DFT results

crystal; space group; system; method; remark; result; experiment
ordered In0.5Ga0.5S; P-6m2; lattice fixed to that of InGaSe2; PET-OMAD-S+D3(BJ) (machine-learned potential); -; lowest zone-center optical phonon frequency (negative if imaginary) 16.33 1/cm; -
Pt2NCl; P-4m2; (001) plane strained biaxially by -1.6%; DFT-PBE; doubtful; E_strained − E_unstrained 4.037 meV per atom; -
cubic GeTe; Fm-3m; -; rVV10; -; formation energy per atom -0.1 eV atom⁻¹; GeTe (R3m): formation enthalpy -0.174 eV/atom
dicopper oxide (Cu2O); Pn-3m; uniaxial [111] strain of -3%; DFT-PBEsol; -; "E_strained − E_unstrained 0.493 meV per atom; longitudinal stress in uniaxial tension (+) or compression (−) -0.331 GPa"; -
rocksalt lead(II) selenide; -; -; optB88-vdW; -; "Poisson's ratio νH in the Hill approximation 0.268; vL (polycrystal) 3.405 km s⁻¹; shear sound speed (polycrystalline) 1.917 km s⁻¹; elastic-constant Debye temperature TD 203.7 K"; Poisson's ratio 0.291 (isotropic average of measured elastic constants), longitudinal speed of sound 3220 m/s (NaCl type), transverse speed of sound 1750 m/s (300 K, ultrasonic pulse-echo), Debye temperature 138 K (cubic, single crystal)
AlIn2ScO6; R3; -; PBE0; -; calculated band gap 5.0 eV; -
VTiSi4; F222; -; DFT-PBE; doubtful: it includes the strain energy of another functional's geometry; formation energy per atom -0.5 eV atom⁻¹; -
ordered Cd0.5Hg0.5Te; P-4m2; -; PW91; -; lowest zone-center optical phonon frequency (negative if imaginary) 24.37 1/cm; -
WZrC2; P-6m2; -; DFT-PBEsol; -; lowest zone-center optical phonon frequency (negative if imaginary) 140.0 1/cm; -
CoMgO2; P3m1; -; DFT (LDA); doubtful: it includes the strain energy of another functional's geometry; formation energy per atom -1.8 eV atom⁻¹; -
WReTe4; P-6m2; -; DFT (LDA); -; DOS near EF (about ±0.2 eV) 0.582 states/eV per atom; -
BiSbSeTe2; -; two-dimensional structure, ε_biax = +4% in plane; DFT-PBE; -; lowest zone-center optical phonon frequency (negative if imaginary) 35.79 1/cm; -
elemental mercury (Hg); P63/mmc; -; DFT-PBEsol; doubtful: the cell is unstable against strain in DFT; "C11 6.22 GPa; C12 51.84 GPa; C13 24.94 GPa; C33 34.78 GPa; C44 -2.31 GPa"; -
HfZr3O8; P-4m2; -; PET-OMAD-S (machine-learned potential); -; V/N 11 Å^3/atom; -
gallium vanadate (GaVO4); Pmc21; -; DFT-PBEsol; -; calculated band gap 1.3 eV; -
CdHgZn2Se4; P3m1; -; PET-OMAD-S (machine-learned potential); -; "modulus of rigidity (Hill average) 19.18 GPa; polycrystalline Young's modulus (Hill) 51.55 GPa; C11 77.56 GPa; C12 42.48 GPa; C13 38.76 GPa; C33 103.2 GPa"; -
ordered NiCl1.5Br0.5; C2/m; (001) plane strained biaxially by +3%; DFT (r2SCAN); -; calculated band gap 1.8 eV; -
potassium metal (K); Im-3m; -; AM05; -; "C44 4.02 GPa; Poisson's ratio νH in the Hill approximation 0.313; vL (polycrystal) 3.322 km s⁻¹; shear sound speed (polycrystalline) 1.732 km s⁻¹; elastic-constant Debye temperature TD 144.4 K"; C44 1.9 GPa (bcc, 298 K), Poisson's ratio 0.381 (Voigt-Reuss-Hill average of measured elastic constants), longitudinal speed of sound 2600 m/s, or 2.6 km/s (bcc, 293 K), transverse speed of sound 1230 m/s (at 12 MHz), Debye temperature 91 K (low-temperature value)
AlRuLa2O6; P4/mmm; -; SevenNet-l3i5 (machine-learned potential); -; V/N 12 Å^3/atom; -
ZnGeTi2O6; R3; -; DFT-PBE; -; V/N 11 Å^3/atom; -
gallium(II) selenide (GaSe); -; two-dimensional structure; DFT-PBEsol; -; conduction band minimum below the vacuum level 3.7 eV; -
wurtzite magnesium telluride; -; (10-10) plane strained biaxially by +3%; RPBE; -; calculated lowest direct band-gap energy E_dir 2.125 eV; unstrained MgTe (β, wurtzite, P63mc): band gap 3.49 eV (direct)
ReHfS2Te2; Imm2; (001) plane strained biaxially by +2%, remaining dimensions unchanged; PET-MAD-S 1.6 (machine-learned potential); -; "E_strained − E_unstrained 6.923 meV per atom; average in-plane normal stress (+ tensile, − compressive) 2.165 GPa"; -
Ga2AlN3; Immm; -3% uniaxial strain along [100]; DFT-PBEsol; -; "a-axis length 2.859 angstrom; cell length b 4.230 angstrom; lattice parameter c 8.822 angstrom; ρ_calc 6.489 g/cm^3; ⟨dNN⟩ 2.035 angstrom; shortest N–X distance (X in the first shell) 2.015 angstrom"; -
Rh3FeAsP2; Pnma; -; DFT-PBE; -; "a-axis length 11.55 angstrom; cell length b 3.358 angstrom; lattice parameter c 10.12 angstrom"; -
Zr3Hf3N4O6; Cm; +0.75% shear, axes [001] and [100]; DFT (r2SCAN); doubtful; harmonic average of the effective mass of holes over crystal directions 1.398 m_e; -
Nb2CN; I4/mmm; -; DFT-PBE; -; "DOS near EF (about ±0.4 eV) 0.444 states/eV per atom; ΔE vs. P4/nmm order -11.66 meV per atom"; -
MoHfO5; C2/m; uniaxial [100] strain of -2.4%; DFT-PBEsol; without LO-TO splitting; highest-frequency Γ mode without LO–TO splitting 967 1/cm; -
AlIn5P6; P3m1; -; PBEsol+D3(BJ); -; calculated lowest direct band-gap energy E_dir 1.076 eV; -
CSi2; P-3m1; -; DFT-PBE; -; V/N 13 Å^3/atom; -
W2MoReTe8; Pm; -; DFT (LDA); doubtful: it includes the strain energy of another functional's geometry; formation energy per atom -0.1 eV atom⁻¹; -
SnSTe; R3m; -; DFT-PBEsol; -; "DOS near EF (about ±0.2 eV) 0.594 states/eV per atom; average Fermi velocity 6.472 10⁵ m/s"; -